First-principles data

Crystal & Space group & Case & Functional & Remark & Highest Γ-point phonon frequency [cm^-1] & lab value \\
\hline
Al$_{3}$CuLa & #107 & - & PBEsol & without LO-TO splitting & 334 & - \\
Ni$_{5}$Cr & #65 & - & MACE-MPA-0 (machine-learned potential) & without LO-TO splitting & 260 & - \\
Nb$_{2}$VC$_{2}$ & #71 & - & MACE-MPA-0 (machine-learned potential) & without LO-TO splitting & 636 & - \\
D022 vanadium trialuminide & - & (110) in-plane biaxial strain of +0.5% & MACE-MPA-0 (machine-learned potential) & without LO-TO splitting & 331 & - \\
4H-tin disulfide & #186 & +3.6% [0001]/[1-100] shear strain & LDA & without LO-TO splitting & 354 & unstrained SnS2 (P-3m1): highest zone-centre phonon 339 cm⁻¹ (single crystal, room-temperature far-infrared reflectivity) \\
gallium niobate & #119 & - & r²SCAN & without LO-TO splitting & 679 & - \\
ordered Ga$_{0.5}$Al$_{0.5}$P & #26 & - & r²SCAN & without LO-TO splitting & 439 & - \\
D1a Ni$_{4}$W & - & +2.4% [110] uniaxial strain & PET-OMAD-S (machine-learned potential) & without LO-TO splitting & 257 & - \\
CuGaCl4 & I-4 & -1% biaxial strain in the (001) plane & PBEsol & without LO-TO splitting & 352 & - \\
AuCuY$_{2}$ & #225 & - & PET-OMat-S (machine-learned potential) & without LO-TO splitting & 153 & - \\
YCuTe$_{2}$ & #122 & - & PET-MAD-S 1.6 (machine-learned potential) & without LO-TO splitting & 178 & - \\
V3S2Se4 & P-3m1 & - & rVV10 & without LO-TO splitting & 356 & - \\
YCoSn2 & Cmcm & - & MACE-MPA-0 (machine-learned potential) & without LO-TO splitting & 193 & - \\
indium antimonide-I & - & -1% [110] uniaxial strain & PET-OMAD-S+D3(BJ) (machine-learned potential) & without LO-TO splitting & 186 & unstrained InSb (F-43m): highest zone-centre phonon 179.5 cm⁻¹ (300 K, THz-TDS and far-FTIR reflectivity) \\
Pb₃SSe₂SnTe & Pmm2 & under uniaxial strain of +2% in the [100] direction, other dimensions fixed & PET-OMat-S (machine-learned potential) & without LO-TO splitting & 179 & - \\
In$_{2}$SrP$_{2}$ & #166 & - & PET-OMat-S+D3(BJ) (machine-learned potential) & without LO-TO splitting & 277 & - \\
ordered Mg$_{0.6}$Hg$_{0.4}$Se & #119 & - & PET-MAD-S 1.6 (machine-learned potential) & without LO-TO splitting & 315 & - \\
CdInAlSe3Te & P1 & +3.6% uniaxial strain along [100], other dimensions held & PBEsol & without LO-TO splitting & 343 & - \\
CuLiZr$_{4}$ & #65 & - & PET-OMat-S (machine-learned potential) & without LO-TO splitting & 392 & - \\
In4Al4SbAs7 & R3m & - & PBEsol & without LO-TO splitting & 359 & - \\
Cu3SbS2Te2 & Cmm2 & - & r²SCAN & without LO-TO splitting & 308 & - \\
Pb$_{2}$ZnZr & #123 & at 1.5 gigapascals & HSE12s+SOC & without LO-TO splitting & 162 & - \\
MgRb$_{2}$O$_{2}$ & #72 & - & PBEsol & without LO-TO splitting & 530 & - \\
ordered Al$_{0.75}$In$_{0.25}$Se & #221 & +0.8% [110] uniaxial strain & PBEsol & without LO-TO splitting & 186 & - \\